Computed values

hybrid DFT (HSE06) predicts that the (001) surface of ScTi3 [Pmmn] (20.9 Å film) has a calculated Eg of 0.00 eV.
r²SCAN+D3(BJ) predicts that an isolated sheet of magnesium molybdenum fluoride (MgMoF6) [#12] (1-layer) has a calculated Eg of 0.55 eV.
r²SCAN-L predicts that zirconium titanium telluride (ZrTiTe3) [#11] has a calculated Eg of 0.00 eV.
N12-SX predicts that L12 TaRh3 [Pm-3m] has a calculated Eg of 0.00 eV.
hybrid DFT (HSE06) gives the (11-20) face of titanium indium nitride (Ti2In2N) [#166] (slab thickness = 6.2 Å) a calculated Eg of 0.00 eV.
HSE03+SOC predicts that an isolated sheet of Se2SnTe2Ti [#10] (thickness of 2 layers) has a calculated Eg of 0.00 eV.
HSE03 predicts that a (100)-oriented AsBa4Br5 surface [#71] (slab thickness = 4.9 Å) has a calculated Eg of 2.12 eV.
DFT (r2SCAN) predicts that intermetallic Mo12Rh3Pb [#202] has a calculated Eg of 0.00 eV.
DSH predicts that Ca7H4N4Sr [#160] has a calculated Eg of 2.95 eV.
WC gives a (100)-oriented intermetallic CoGa2 surface [#139] (slab thickness = 4.0 Å) a calculated Eg of 0.00 eV.
OFR2 gives iron tungsten boride (Fe5W3B8) [#5] a calculated Eg of 0.00 eV.
N12-SX predicts that a (010)-oriented Br4I2Rb2Ti surface [#12] (slab thickness = 7.5 Å) has a calculated Eg of 2.48 eV.
CAM-B3LYP gives CsHg2TlSe4 [I222] a calculated Eg of 4.60 eV.
hybrid DFT (HSE06) gives K4As3PH4 [P1] a calculated Eg of 2.35 eV.
DFT-PBEsol predicts that the (11-20) face of terbium aluminum germanide (TbAl2Ge2) [#164] (slab thickness = 4.2 Å) has a calculated Eg of 0.00 eV.
hybrid DFT (HSE06) predicts that a thin (11-20)-oriented layer of intermetallic CoCuSn4 (t_film ≈ 9 Å, surface ∥ parent {110}_cubic, outermost Sn → Al) has a calculated Eg of 0.00 eV.
HSEsol gives an isolated sheet of HfS3Se3Sn2 [#146] (thickness of 2 layers) a calculated Eg of 1.00 eV.
HISS predicts that intermetallic YbPb [#123] has a calculated Eg of 0.00 eV.
DFT-PBEsol predicts that the (11-20) face of europium gold arsenide (EuAuAs) [#194] (slab thickness = 8.8 Å) has a calculated Eg of 0.00 eV. Experimentally, bulk EuAuAs (P63/mmc) has a band gap of 0 eV (metallic, no gap).
hybrid DFT (HSE06) predicts that an isolated sheet of Bi2Ga2Sb2Te9 [#12] (1-layer) has a calculated Eg of 0.71 eV.
hybrid DFT (HSE06) predicts that intermetallic Ti8V4PdAu3 [#8] has a calculated Eg of 0.00 eV.
r²SCAN+rVV10 gives a (101)-oriented palladium sulfide surface [#131] (slab thickness = 6.0 Å) a calculated Eg of 0.00 eV. In the lab, PdS (P42/m) shows a band gap of 1.6 eV (approximate, n-type).
hybrid DFT (HSE06) predicts that a (110)-oriented intermetallic BaCa4Zn surface [#123] (slab thickness = 5.4 Å) has a calculated Eg of 0.00 eV.
HISS predicts that a (100)-oriented ordered In0.8Ga0.2As surface [#119] (slab thickness = 8.5 Å) has a calculated Eg of 1.70 eV. Measurements on In0.8Ga0.2As (alloy, zinc blende, F-43m) find a band gap of 0.51 eV (film, 300 K, photoluminescence).